DFT results

Hf₃ZrTa₂N₆ [C2, No. 5], +1.2% uniaxial strain parallel to [001]
functional: DFT (PBE)
lattice constant a: 9.290 Å
lattice constant b: 5.347 Å
lattice constant c: 6.385 Å
density: 12.95 g/cm³
mean distance to the nearest neighbour: 2.231 Å
shortest distance from Hf to its first shell of neighbours: 2.233 Å

Fe₂Pt₃Ni₃ [P4mm, No. 99]
functional: DFT (PBEsol)
lattice constant a: 3.741 Å
lattice constant c: 7.195 Å
density: 14.40 g/cm³
mean distance to the nearest neighbour: 2.521 Å
shortest distance from Fe to its first shell of neighbours: 2.455 Å
longest distance from Fe to its first shell of neighbours: 2.750 Å

silica [P6₂22, No. 180], -4.5% uniaxial strain parallel to [11̄00]
functional: DFT (PBEsol)
lattice constant a: 4.924 Å
lattice constant c: 5.692 Å
density: 2.442 g/cm³
mean distance to the nearest neighbour: 1.612 Å
shortest distance from O to its first shell of neighbours: 1.610 Å
longest distance from O to its first shell of neighbours: 1.617 Å
experiment: unstrained SiO2 (β-quartz, P6222): a = 5.01, c = 5.446 Å, density 2533 kg/m³ (high-temperature phase)

W2MoSi6 [C2/m], +1.2% uniaxial strain along [001]
functional: DFT (PBE)
lattice constant a: 8.505 Å
lattice constant b: 3.218 Å
lattice constant c: 9.793 Å
density: 8.481 g/cm³
mean distance to the nearest neighbour: 2.604 Å
shortest distance from W to its first shell of neighbours: 2.630 Å

In₄Ga₃AlN₈ [Pm, No. 6]
functional: DFT (PBE)
lattice constant a: 5.875 Å
lattice constant b: 3.376 Å
lattice constant c: 11.05 Å
density: 6.117 g/cm³
mean distance to the nearest neighbour: 2.012 Å
β of the conventional cell: 90.03 °

Al₃P₂As [Imm2, No. 44], +1% uniaxial strain parallel to [001]
functional: DFT (PBEsol)
lattice constant a: 3.906 Å
lattice constant b: 11.71 Å
lattice constant c: 5.591 Å
density: 2.828 g/cm³
mean distance to the nearest neighbour: 2.385 Å
shortest distance from As to its first shell of neighbours: 2.443 Å

Pt2Ni2GeSi3 [Pm], +1.6% biaxial strain in the (001) plane
functional: DFT (PBEsol)
lattice constant a: 5.470 Å
lattice constant b: 3.530 Å
lattice constant c: 5.754 Å
density: 9.931 g/cm³
mean distance to the nearest neighbour: 2.331 Å
shortest distance from Ge to its first shell of neighbours: 2.346 Å

C54-titanium disilicide, (001) plane strained biaxially by -2%
functional: DFT-LDA
lattice constant a: 4.638 Å
lattice constant b: 7.975 Å
lattice constant c: 8.503 Å
density: 4.394 g/cm³
mean distance to the nearest neighbour: 2.505 Å
shortest distance from Ti to its first shell of neighbours: 2.517 Å
experiment: TiSi2 (Fddd): a = 4.8, b = 8.268, c = 8.552 Å (diffraction, on the paper's own axes); unstrained TiSi2 (Fddd): density 4.043 g/cm³

PdNi₃Ge₄ [Pm, No. 6], at 15 GPa
functional: DFT (PBEsol)
lattice constant a: 5.303 Å
lattice constant b: 3.375 Å
lattice constant c: 5.690 Å
density: 9.342 g/cm³
mean distance to the nearest neighbour: 2.315 Å
shortest distance from Ni to its first shell of neighbours: 2.251 Å

Y2Si2O7 [P21/m]
functional: DFT (PBEsol)
lattice constant a: 5.033 Å
lattice constant b: 8.037 Å
lattice constant c: 7.330 Å
density: 4.099 g/cm³
mean distance to the nearest neighbour: 1.730 Å
β of the conventional cell: 109.0 °
experiment: a = 5.036, b = 8.065, c = 7.327 Å (single crystal, single-crystal X-ray diffraction, on the paper's own axes); Y2Si2O7 (keiviite, monoclinic, thortveitite group, C2/m): density 4.05 g/cm³

TaVSe₅ [I4mm, No. 107], at 1.5 GPa
functional: DFT (PBE)
lattice constant a: 6.642 Å
lattice constant c: 11.53 Å
density: 4.094 g/cm³
mean distance to the nearest neighbour: 2.342 Å
shortest distance from Se to its first shell of neighbours: 2.289 Å
longest distance from Se to its first shell of neighbours: 2.463 Å

PbSiGe₂ [P3m1, No. 156], (0001) plane strained biaxially by +0.8%
functional: DFT (PBE)
lattice constant a: 4.253 Å
lattice constant c: 21.13 Å
density: 5.728 g/cm³
mean distance to the nearest neighbour: 2.556 Å
shortest distance from Ge to its first shell of neighbours: 2.417 Å
longest distance from Ge to its first shell of neighbours: 2.794 Å

Ga₂SeS [P6̄m2, No. 187], -0.8% uniaxial strain parallel to [11̄00]
functional: PBE+D3(BJ)
lattice constant a: 3.675 Å
lattice constant c: 15.68 Å
density: 4.516 g/cm³
mean distance to the nearest neighbour: 2.412 Å
shortest distance from Se to its first shell of neighbours: 2.453 Å
longest distance from Se to its first shell of neighbours: 2.457 Å

PbFe₂SnO₆ [P4/mmm, No. 123]
functional: DFT (PBE)
lattice constant a: 3.860 Å
lattice constant c: 7.716 Å
density: 7.706 g/cm³
mean distance to the nearest neighbour: 2.081 Å

Mg₂PbP₂ [P4̄m2, No. 115]
functional: DFT (PBE)
lattice constant a: 3.773 Å
lattice constant c: 7.836 Å
density: 4.729 g/cm³
mean distance to the nearest neighbour: 2.716 Å

B2 nickel monoaluminide, at 4.5 GPa
functional: r2SCAN meta-GGA
lattice constant a: 2.840 Å
density: 6.212 g/cm³
mean distance to the nearest neighbour: 2.459 Å
shortest distance from Al to its first shell of neighbours: 2.459 Å
longest distance from Al to its first shell of neighbours: 2.459 Å
change in volume: -2.381 %
experiment: NiAl (Pm-3m) at ambient pressure: a = 2.88 Å, density 5.86 g/cm³